| Formula | Symmetry | experimental value | Theory | Result |
|---|---|---|---|---|
| LuNi | Pnma | - | optB86b-vdW | cell length a 6.821 angstrom; lattice parameter b 4.050 angstrom; c 5.284 angstrom |
| Nb | - | volume 18.07 Å³/atom (diffraction) | BEEF-vdW | V/N 18.2 Å³ per atom |
| NaCl-type DyAs | - | volume 24.14 Å³/atom (diffraction) | revPBE | V/N 25.1 Å³ per atom |
| NiAs-type PtSn | P63/mmc | formation enthalpy -117 kJ/mol (NiAs type, 298 K) | PET-MAD (a learned potential that was trained on r2SCAN), at its own relaxed structure and not DFT's | heat of formation -0.61 eV/atom |
| K2Zn(CN)4 | Fd-3m | - | LAK | calculated direct gap Eg^dir 6.54 eV |
| Pd2Si | P-62m | volume 13.94 Å³/atom (diffraction) | r2SCAN+D4 | V/N 14.0 Å³ per atom |
| alpha-SnO | P4/nmm | volume 18.13 Å³/atom (296 K, diffraction) | LAK | V/N 20.7 Å³ per atom |
| hcp Ru | P63/mmc | C33 633.7 GPa (hcp, single crystal, 173 K), C44 181 GPa, C66 187.5 GPa (hcp, 300 K) | B3LYP | elastic stiffness constant C33 650 GPa; elastic stiffness constant C44 193 GPa; elastic stiffness constant C66 197 GPa |